First-principles data

crystal  space group  case  theory  remark  result  measured
rhombohedral ordered InTe₀.₅Se₀.₅  R3m  under 2 GPa  PBE0@PBE  -  computed smallest direct gap 1.020 eV  -
tetragonal rubidium ozonide (RbO₃)  I4/mcm  -  SevenNet-l3i5 (machine-learned potential)  -  minimum optical phonon frequency ω_min at the Γ point (imaginary modes negative) 40.14 1/cm  -
cubic CoPdCuIn intermetallic  F4̄3m  under 4 GPa  PBE  -  magnetic moment per atom 0.37 Bohr magnetons per atom  -
orthorhombic thallium gallium titanium sulfide TlGaTi₂S₆  Pmm2  under uniaxial strain of -1.5% in the [100] direction, other dimensions fixed  PBEsol  -  strain energy 2.069 meV/atom; uniaxial stress (+ tensile, − compressive) -1.605 GPa  -
CuPt-ordered Ga2PAs  R3m  R3m order with 50% unlike pairs  PET-MAD-S 1.6 (machine-learned potential)  -  relative energy vs. the R3m ordering with 25% heteroatomic pairs 1.459 meV/atom  -
hexagonal MgCo₆Sn₆ intermetallic  P6/mmm  -  MACE-MPA-0 (machine-learned potential)  -  single-crystal elastic constant C44 29.20 GPa; Poisson's ratio (Hill) 0.328; aggregate compressional wave velocity VP 4.593 km s⁻¹; aggregate shear-wave velocity VS 2.326 km s⁻¹; Debye temperature ΘD from the average sound velocity 306.5 K  -
rhombohedral Sn₂Si₂CGe₃  R3m  under 3 GPa  SCAN  -  mean atomic volume 21.2 A^3/atom  -
monoclinic Pb₃ZrHfSnO₉  Pm  under uniaxial strain of +1% in the [100] direction  rSCAN  -  directionally averaged hole effective mass (harmonic mean) 0.775 m_0  -
tetragonal ordered Ba₀.₅Sr₀.₅Mo₀.₅W₀.₅O₄  I4̄  -  r²SCAN  -  effective mass of electrons 2.42 m_0  -
rhombohedral zirconium germanate (ZrGeO₄)  R3̄m  -  SCAN  doubtful: it includes the strain energy of another functional's geometry  ΔEf -2.57 eV/atom  -
cubic perovskite potassium niobium oxide  -  -  revPBE  -  mean atomic volume 13.3 A^3/atom  KNbO3 (P4mm): volume = 12.98 Å³/atom (diffraction)
rhombohedral zirconium vanadium nitride ZrVN₂  R3̄m  keeping the ZrTiN₂ lattice  PBEsol  -  density of states N(E) averaged over approximately EF ± 0.2 eV 0.523 states/eV per atom; avg. Fermi velocity vF 4.456 10⁵ m/s  -
rhombohedral bismuth ruthenium lanthanum oxide BiRuLa₂O₆  R3  -  r²SCAN  doubtful: it includes the strain energy of another functional's geometry  ΔEf -2.36 eV/atom  -
rock-salt zirconium mononitride  Fm3̄m  -  PBEsol  -  single-crystal elastic constant C44 121.5 GPa; Poisson's ratio (Hill) 0.254; aggregate compressional wave velocity VP 8.063 km s⁻¹; aggregate shear-wave velocity VS 4.629 km s⁻¹; Debye temperature ΘD from the average sound velocity 672.6 K  C44 = 138 GPa (rock salt), Poisson's ratio = 0.26, Debye temperature = 515 K (calorimetric)
hexagonal boron nitride  -  -  rev-vdW-DF2  doubtful  directionally averaged hole effective mass (harmonic mean) 0.987 m_0  -
zinc-blende niobium mononitride  -  -  PBEsol  doubtful: it includes the strain energy of another functional's geometry  ΔE relative to the WC-type structure 494.7 meV/atom  -
β-Si3N4  P63/m  -  HSE06  -  computed band gap 5.76 eV  Si3N4 (amorphous): band gap = 5.0 eV (approximate value)
hexagonal Ir₁₁Ni intermetallic  P6̄m2  under uniaxial strain of +1.2% in the [11̄00] direction  SevenNet-l3i5 (machine-learned potential)  -  mean atomic volume 14.4 A^3/atom  -
rhombohedral lanthanum scandium oxide La₃ScO₆  R3  -  PBEsol  -  calculated density 6.031 g/cm³; mean distance to the closest neighbouring atom 2.206 Å; a 5.977 Å; c lattice constant 14.89 Å; mean bond length between the La site and its 6 nearest neighbours 2.427 Å  -
cubic gallium (Ga)  I4̄3d  under biaxial strain of +1% in the (111) plane  revPBE+D3(BJ)  -  density of states N(E) averaged over approximately EF ± 0.2 eV 0.396 states/eV per atom  -
monoclinic Sc₂GeSiO₇  Cm  -  HSE06  -  computed band gap 6.59 eV  -
orthorhombic platinum nickel germanide PtNiGe₂  Pmc2₁  under uniaxial strain of -1% in the [100] direction  PBE  -  longest Pt bond length in the first coordination shell 2.932 Å; mean transverse normal strain 0.335 %  -
Ni2SiO4  Fd-3m  +1.2% biaxial strain in the (111) plane  MACE-MPA-0 (machine-learned potential)  -  mean atomic volume 9.8 A^3/atom  unstrained Ni2SiO4 (Fd-3m): volume = 9.30 Å³/atom (293 K, diffraction)
monoclinic magnesium tin zinc oxide Mg₄SnZnO₆  P2/m  -  mBJ  -  effective mass of electrons 0.60 m_0  -